* RbCuTiN2 (space group P-4m2), -1.5% uniaxial strain along [100]: r²SCAN mh* (harmonic average over directions) 1.410 m_0, energy difference ΔE with respect to the unstrained lattice 1.827 meV atom⁻¹, uniaxial stress σ (positive in tension) -2.224 GPa
* CeNi4Al (space group Cmmm, orthorhombic), on the lattice of CeNi4Si: optB86b-vdW calculated electronic band gap 0.00 eV
* GeSi2O6 (space group C2, monoclinic), -1% uniaxial strain along [100]: PET-MAD-S 1.6 (machine-learned potential) energy difference ΔE with respect to the unstrained lattice 0.261 meV atom⁻¹, uniaxial stress σ (positive in tension) -0.641 GPa
* SbNbS4 (space group P-6m2, hexagonal): PBE+D3(BJ) unit cell dimension a 3.409 angstrom, length of lattice vector c 12.02 angstrom, theoretical density 4.708 g cm⁻³, mean NN distance 2.560 angstrom
* cubic Laves phase YAl2: GGA-PBEsol electronic density of states near the Fermi level (within about 0.2 eV) 0.599 states/eV per atom, melting point 1793 K; vs experiment: melting point = 1758 K
* Mn7Co (space group Pmmm, orthorhombic): PET-OMat-S (machine-learned potential) Hill shear modulus 79.51 GPa, polycrystalline Young's modulus (Hill) 185.6 GPa
* K2Ta2P3Cl3 (space group Amm2): WC electronic density of states near the Fermi level (within about 0.2 eV) 0.364 states/eV per atom
* CaHI, sheet: PBE+SOC (remark: doubtful) mh* (harmonic average over directions) 1.198 m_0
* Suzuki-type Li6MgCl8 (space group Fm-3m): GGA-PBE cell volume per atom 18.5 A^3/atom
* CaPd2Si2 (space group I4/mmm, tetragonal): GGA-PBE heat of formation -0.79 eV per atom
* NaMoSO (space group R3m, rhombohedral): PET-OMAD-S (machine-learned potential) elastic stiffness coefficient c44 42.46 GPa, ν (Hill average) 0.283, polycrystalline P-wave velocity 5.608 km s⁻¹, polycrystalline transverse sound velocity 3.086 km s⁻¹, θD from the mean sound velocity 431.8 K
* CdZn2Al2O6 (space group R3m, rhombohedral): GGA-PBEsol effective mass of electrons 0.29 m_0
* TaNb3C2N2 (space group Pmm2): r²SCAN cell volume per atom 11.2 A^3/atom
* Hf3SnSe8 (space group P-3m1), +1.6% biaxial strain in the (0001) plane: PBE+D3(BJ) unit cell dimension a 7.656 angstrom, length of lattice vector c 5.993 angstrom, theoretical density 7.019 g cm⁻³, mean NN distance 2.691 angstrom, minimum first-shell distance around Se 2.682 angstrom, distance from Se to its farthest first-shell neighbor 2.747 angstrom
* ordered Ti0.5Zr0.5N (space group P-6m2, hexagonal): r²SCAN electronic density of states near the Fermi level (within about 0.2 eV) 0.251 states/eV per atom
* MgAgZn2 (space group Fm-3m), at 4 GPa: GGA-PBEsol wavenumber of the lowest-lying optical phonon at the Brillouin zone centre (negative if imaginary) 132.9 1/cm
* ScCuTe2 (space group P3m1, trigonal): GGA-PBE heat of formation -0.76 eV per atom
* ordered MnSe0.5Te0.5 (space group P3m1, trigonal): GGA-PBE (remark: not the ground state) average Fermi velocity 1.483 10⁵ m/s, maximum spin magnetic moment on a single atom 4.312 Bohr magnetons
* alpha-MoCl3: rVV10 calculated electronic band gap 1.35 eV
* h-BN (space group P63/mmc), +1.5% uniaxial strain along [1-100]: rev-vdW-DF2 mean ε_trans -0.126 %
* hcp Sc (space group P63/mmc): PET-OMat-S (machine-learned potential) (remark: without LO-TO splitting) highest Γ-point phonon frequency 226 1/cm; vs experiment: highest zone-centre phonon = 230.5 cm⁻¹ (inelastic neutron scattering)
* MgCo3Cr8O16 (space group P-4m2, tetragonal): PBE+U cell volume per atom 10.9 A^3/atom
* FeNi3B2 (space group Fmm2, orthorhombic), +1.5% biaxial strain in the (100) plane: GGA-PBEsol electronic density of states near the Fermi level (within about 0.2 eV) 0.810 states/eV per atom, spin polarization around the Fermi energy -28.86 %, maximum spin magnetic moment on a single atom 1.957 Bohr magnetons
* HfZr2CN2 (space group I4mm, tetragonal): GGA-PBE unit cell dimension a 3.259 angstrom, length of lattice vector c 13.91 angstrom, theoretical density 9.013 g cm⁻³, mean NN distance 2.288 angstrom, minimum first-shell distance around Zr 2.303 angstrom, distance from Zr to its farthest first-shell neighbor 2.367 angstrom